{"compound": "Sn7C", "space_group": "Pm", "system": "+1.8% shear strain between [001] and [010]", "method": "r2SCAN", "density of states N(E) averaged over approximately EF ± 0.2 eV [states/eV per atom]": 0.196, "strain energy per atom [meV atom⁻¹]": 0.725, "shearing stress (τ) [GPa]": 0.431}
{"compound": "trigonal ScInAlN3", "space_group": "P3m1, #156", "system": "uniaxial strain ε = -2.25% along [1-100]", "method": "r2SCAN", "average Poisson strain [%]": 0.570}
{"compound": "orthorhombic SrAg2GaIn", "space_group": "Imm2, #44", "method": "rev-vdW-DF2", "density of states N(E) averaged over approximately EF ± 0.2 eV [states/eV per atom]": 0.501}
{"compound": "hexagonal BN", "space_group": "P-6m2, #187", "system": "uniaxial strain ε = +0.5% along [0001]", "experiment": "unstrained BN (F-43m): volume = 5.91 Å³/atom (diffraction)", "method": "LDA", "atomic volume [Å³ per atom]": 8.7}
{"compound": "monoclinic LaThN2I", "space_group": "P21/m, #11", "system": "P = 3 GPa", "method": "r2SCAN+SOC", "computed smallest valence-to-conduction band gap at the same k-point [eV]": 2.475}
{"compound": "Nb4N5", "space_group": "I4/m", "system": "-0.8% biaxial strain in the (001) plane", "experiment": "unstrained Nb4N5 (I4/m): volume = 11.28 Å³/atom (diffraction)", "method": "r2SCAN", "atomic volume [Å³ per atom]": 11.1}
{"compound": "orthorhombic SiO2", "space_group": "C2221, #20", "system": "uniaxial strain ε = +4.5% along [001]", "experiment": "unstrained SiO2 (C2221): volume = 15.08 Å³/atom (diffraction)", "method": "PET-MAD-S 1.6 (machine-learned potential)", "remark": "doubtful: the cell's symmetry or starting geometry may have kept it from a lower structure", "atomic volume [Å³ per atom]": 15.6}
{"compound": "tetragonal PbClBr", "space_group": "P4/nmm, #129", "method": "BLYP", "atomic volume [Å³ per atom]": 34.3}
{"compound": "cubic BaSrZnTeO6", "space_group": "F-43m, #216", "method": "LDA+U", "remark": "doubtful", "static dielectric constant κ": 24.2}
{"compound": "hexagonal Li3Lu3Zn2Ag", "space_group": "P-62m, #189", "method": "PBEsol", "density of states N(E) averaged over approximately EF ± 0.4 eV [states/eV per atom]": 0.826, "isotropic shear modulus μ (Hill approximation) [GPa]": 17.55, "Hill Young's modulus EH [GPa]": 47.27, "single-crystal elastic constant C11 [GPa]": 70.73, "single-crystal elastic constant C12 [GPa]": 40.05, "single-crystal elastic constant C13 [GPa]": 39.38}
{"compound": "orthorhombic Be4ZrTi", "space_group": "Immm, #71", "system": "(001)-plane biaxial strain: +0.5%", "method": "r2SCAN", "lattice parameter a [Å]": 3.743, "cell length b [Å]": 6.164, "lattice parameter c [Å]": 6.553, "mass density [g/cm3]": 3.847, "average nearest-neighbour interatomic distance [Å]": 2.309, "minimum distance from Ti to its nearest neighbors [Å]": 2.580}
{"compound": "anti-CdI2-type Ti2O", "space_group": "P-3m1", "system": "+2% uniaxial strain along [1-100], other dimensions held", "method": "PBEsol", "density of states N(E) averaged over approximately EF ± 0.2 eV [states/eV per atom]": 0.371, "average vF [10⁵ m/s]": 3.564, "strain energy per atom [meV atom⁻¹]": 4.991, "tension-positive uniaxial stress [GPa]": 6.567}
{"compound": "tetragonal Ti4RuCu", "space_group": "P4/mmm, #123", "method": "r2SCAN", "ρ(300 K) [uOhm cm]": 22.9}
{"compound": "MgZn5O6", "space_group": "P-3m1", "system": "at 6 GPa", "method": "r2SCAN", "atomic volume [Å³ per atom]": 9.4}
{"compound": "rhombohedral Nb4Cr", "space_group": "R-3m, #166", "method": "MACE-MPA-0 (machine-learned potential)", "remark": "without LO-TO splitting", "highest phonon wavenumber at q = 0 (without LO–TO splitting) [1/cm]": 225}
{"compound": "monoclinic In4Al2NSbAs4", "space_group": "Pm, #6", "system": "uniaxial strain ε = +1.5% along [100]", "method": "vdW-DF3-opt2", "strain energy per atom [meV atom⁻¹]": 1.255, "tension-positive uniaxial stress [GPa]": 1.083}